{"formula": "Ti₄Ni₂O", "sg": "Fd3̄m", "xc": "HSE06+D3", "cell parameter a [Å]": 11.088, "measured": "a = 11.3 Å (E9_3)"}
{"formula": "alpha-germanium telluride", "sg": "R3m", "xc": "BLYP", "ΔE_f [eV atom⁻¹]": -0.10, "measured": "formation enthalpy -33.5 kJ/mol"}
{"formula": "IrS₂ (iridium disulfide)", "sg": "Pnma", "xc": "rVV10", "cell volume per atom [Å3/atom]": 17.6, "measured": "volume 16.54 Å³/atom (diffraction)"}
{"formula": "FeAl", "sg": "Pm-3m", "xc": "revPBE+D3", "ΔE_f [eV atom⁻¹]": -0.39, "measured": "formation enthalpy -50 kJ/mol (thermochemical measurement)"}
{"formula": "wurtz-stannite Cu₂CdSiS₄", "xc": "optB86b-vdW", "cell volume per atom [Å3/atom]": 19.2, "measured": "volume 19.24 Å³/atom (diffraction)"}
{"formula": "jeppeite (potassium hexatitanate)", "sg": "C2/m", "xc": "DFT (LDA)", "ΔE_f [eV atom⁻¹]": -3.27}
{"formula": "CrCl₂ (chromium(II) chloride)", "sg": "Pnnm", "xc": "PBE+D3", "remark": "D3 may have made this false", "cell parameter a [Å]": 5.824, "unit-cell edge length b [Å]": 6.495, "unit cell dimension c [Å]": 3.398, "measured": "a = 5.957, b = 6.621, c = 3.48 Å (diffraction, on the paper's own axes)"}
{"formula": "CsSc(SeO₃)₂", "sg": "Pnma", "xc": "MS2", "cell volume per atom [Å3/atom]": 17.6, "measured": "volume 17.12 Å³/atom (298 K, diffraction)"}
{"formula": "RhSn₂", "sg": "I4/mcm", "xc": "OFR2", "ΔE_f [eV atom⁻¹]": -0.38}
{"formula": "cubic antiperovskite MgNi₃C", "xc": "DFT (r2SCAN)", "total magnetic moment per atom [μB/atom]": 0.11}
{"formula": "C14 GdRu₂", "xc": "B3LYP", "cell parameter a [Å]": 5.300, "unit cell dimension c [Å]": 9.155, "measured": "a = 5.271, c = 8.904 Å (MgZn2 type)"}
{"formula": "chalcopyrite CuGaS2", "sg": "I-42d", "xc": "PBE+D3, under hydrostatic pressure", "compression modulus [GPa]": 85, "measured": "bulk modulus 94 GPa (chalcopyrite)"}
{"formula": "Ba₂GaSe₄", "sg": "P2₁/c", "xc": "revPBE", "cell parameter a [Å]": 13.516, "unit-cell edge length b [Å]": 6.597, "unit cell dimension c [Å]": 21.363, "beta [deg]": 104.20, "measured": "a = 13.239, b = 6.431, c = 20.643 Å (single crystal, single-crystal X-ray diffraction, on the paper's own axes)"}
{"formula": "K₂Mn(SO₄)₂·2H₂O", "sg": "P1̄", "xc": "DFT (PBEsol)", "cell volume per atom [Å3/atom]": 11.8, "measured": "volume 11.94 Å³/atom (diffraction)"}
{"formula": "perovskite KCoF3", "sg": "Pm-3m", "xc": "DFT (r2SCAN)", "ΔE_f [eV atom⁻¹]": -2.62}
{"formula": "Ag₈GeS₆", "sg": "Pna2₁", "xc": "r2SCAN0", "cell volume per atom [Å3/atom]": 20.3, "measured": "volume 19.99 Å³/atom (diffraction)"}